DFT results

compound, space group, system, theory, remark, result, experimental value
orthorhombic VCoGe(010) surface, #62, 7.3 Å thick film, DFT (r2SCAN), -, mean distance to the closest neighbouring atom 2.266 angstrom; slab thickness d between the centres of the outermost atoms 6.215 angstrom; minimum nearest-neighbour distance 2.144 angstrom, -
Pt2PTe3, P-3m1, -, DFT (PBEsol), -, calculated band-gap energy 0.00 eV, -
cubic Ba2ZnIn(110) surface, #225, 14.5 Å thick film, DFT (r2SCAN), -, mean density of states in a window of roughly ±0.2 eV centred on EF 0.879 states/eV per atom, -
olivine CoPO4, -, -, DFT (r2SCAN), not the ground state, max. atomic spin moment ms 3.027 μB, "ordered moment 3.1 μB (for Co, neutron powder diffraction)"
Ge5Si3, P-4m2, "neutral Si-on-Ge antisite (site 1 of 3), 32-atom cell, Ge-rich", PET-OMAD-S (machine-learned potential), -, ΔEf -0.02 eV, -
SnZnO2, P-1, "(001) surface, 4.4 Å film", hybrid DFT (HSE06), -, calculated band-gap energy 3.19 eV, -
tetragonal PaCl4(110) surface, #141, 8.8 Å thick film, mTASK, -, ionization energy 5.56 eV, -
trigonal Hf3Zr2TaN6, #156, -, hybrid DFT (HSE06), -, mean density of states in a window of roughly ±0.4 eV centred on EF 0.226 states/eV per atom, -